[r2SCAN] InTe2 (space group P-3m1, trigonal): density of states within about 0.2 eV of the Fermi level = 0.550 states/eV per atom
[PET-MAD-S 1.6 (machine-learned potential)] Ge5Si3 (space group Cm, monoclinic), +4.5% uniaxial strain along [100], other dimensions held: energy relative to the unstrained cell = 18.56 meV/atom, uniaxial stress, positive in tension = 5.947 GPa
[SevenNet-l3i5 (machine-learned potential)] Cu3Pt (space group Fm-3m, cubic): formation energy = -0.08 eV/atom; vs observed: Cu3Pt (Pm-3m): formation enthalpy -43.2 kJ/mol
[PET-OMat-S (machine-learned potential)] In5P3As2 (space group I-4m2, tetragonal): formation energy = -0.23 eV/atom
[PBEsol] cubic zirconium(III) nitride: density of states within about 0.2 eV of the Fermi level = 0.322 states/eV per atom, mean Fermi velocity = 10.47 10⁵ m/s, shear modulus (Hill average) = 161.0 GPa, Young's modulus (Hill average) = 403.3 GPa, elastic constant C11 = 591.8 GPa, elastic constant C12 = 111.8 GPa; vs observed: shear modulus 159 GPa (NaCl type), Young's modulus 510 GPa (fcc), C11 471 GPa (rock salt), C12 88 GPa (295 K, neutron scattering)
[HSE06] Sb2Se2Te, ultrathin sheet, +1.5% biaxial strain in its plane: calculated band gap = 0.94 eV
[PBE] LaScAl2O6 (space group R32, rhombohedral): calculated smallest direct gap = 3.793 eV
[PBE+D3] rocksalt carborundum (space group Fm-3m, cubic): density of states within about 0.2 eV of the Fermi level = 0.141 states/eV per atom, energy relative to the Pmma structure = -63.41 meV/atom